1. Mo4Co3Ni3 in P3m1: r2SCAN volume 13.0 A^3/atom
2. Mg2BeHg9S6Te6 in Cm: r2SCAN volume 29.1 A^3/atom
3. ordered Hf0.5Zr0.5ZnGa2 in No. 139: r2SCAN volume 16.3 A^3/atom
4. C24H28N2O4 in No. 15, at p = 2 GPa: PET-OMAD-S+D3(BJ) (machine-learned potential) volume 7.7 A^3/atom [experiment: C24H28N2O4 (C2/c) at ambient pressure: volume = 9.47 Å³/atom (173 K, diffraction)]
5. In4GaB2P7 in Imm2, +3% biaxial strain in the (010) plane: PET-MAD-S 1.6+D3(BJ) (machine-learned potential) volume 20.8 A^3/atom
6. Cu1 Ge1 La1 in No. 187, biaxially strained by +0.75% in the (0001) plane: WC volume 21.5 A^3/atom
7. Ni1 Si1 in No. 59: LDA volume 11.0 A^3/atom [experiment: Ni1 Si1 (Pnma): volume = 12.15 Å³/atom (diffraction)]
8. Fe6 Mo1 Ti5 in No. 71: PBEsol volume 12.5 A^3/atom
9. Pu1 Ru1 in No. 221, uniaxial strain ∥ [110]: +0.8%: PBEsol (remark: doubtful) volume 18.3 A^3/atom [experiment: unstrained Pu1 Ru1 (Pm-3m): volume = 19.03 Å³/atom (diffraction)]
10. B2 VRu in Pm-3m: rev-vdW-DF2 volume 13.3 A^3/atom [experiment: volume = 13.37 Å³/atom (diffraction)]
11. Hf3 In1 P1 in No. 63, uniaxial strain ∥ [010]: +2.4%: r2SCAN volume 20.9 A^3/atom
12. Fe2CoPt2Ni3 in Pmmm: PBEsol volume 11.9 A^3/atom
13. Ba2 Hf1 S1 Se1 Te2 in No. 71: PET-MAD-S 1.6 (machine-learned potential) volume 32.5 A^3/atom
14. O4 Pt1 Si2 in No. 14: rev-vdW-DF2 volume 10.7 A^3/atom
15. TiCo in Pm-3m, +2% biaxial strain in the (110) plane: PBEsol volume 12.9 A^3/atom
16. Y4Ir3Au in P4/mmm: r2SCAN volume 20.7 A^3/atom
17. La3 Ru1 Sn1 in No. 221, at p = 1 GPa: vdW-DF-cx volume 30.9 A^3/atom
18. Hf1 Te1 in No. 129, biaxially strained by +2.4% in the (001) plane: r²SCAN+D3(BJ) volume 25.1 A^3/atom
19. Nb6NiBi2 in P-62m: LDA volume 18.3 A^3/atom
20. SrO2 in I4/mmm, at 6 GPa: PBEsol volume 12.9 A^3/atom [experiment: SrO2 (I4/mmm) at ambient pressure: volume = 13.76 Å³/atom (diffraction)]
21. As1 Br2 Pb4 Sb1 in No. 10: PET-OMat-S (machine-learned potential) volume 33.2 A^3/atom
22. antiperovskite Co3CuN: HSE06 volume 10.6 A^3/atom
23. Al1 Cr1 F6 in No. 123, P4/mmm ordered phase, 33% dissimilar pairs: r2SCAN volume 12.8 A^3/atom
24. Ba2ZnBi2 in Ibam: PBEsol volume 36.4 A^3/atom [experiment: volume = 36.96 Å³/atom (200 K, diffraction)]
25. Ag1 Bi1 Ca1 in No. 186: r²SCANh volume 26.5 A^3/atom
26. Au1 Bi1 Ca1 in No. 186, biaxially strained by -1.5% in the (0001) plane: r2SCAN volume 25.8 A^3/atom [experiment: unstrained Au1 Bi1 Ca1 (F-43m): volume = 26.80 Å³/atom (diffraction)]
27. Cu2 Hg1 Se1 Si1 Te3 in No. 1: PET-MAD-S 1.6 (machine-learned potential) volume 26.8 A^3/atom
28. Mg4Pt2Ag in R-3m, -0.8% biaxial strain in the (0001) plane: r2SCAN volume 17.8 A^3/atom
29. Co1 Ni3 V2 in No. 123: HSE06 (remark: doubtful: the cell isn't fully relaxed) volume 11.4 A^3/atom
30. LiLaNiSi in F-43m: PBEsol volume 16.5 A^3/atom
31. Au1 Cd1 K1 S2 in No. 13: PET-MAD-S 1.6 (machine-learned potential) volume 26.2 A^3/atom
32. Se1 Zr3 in No. 63, uniaxial strain ∥ [010]: +4.5%: r2SCAN volume 21.2 A^3/atom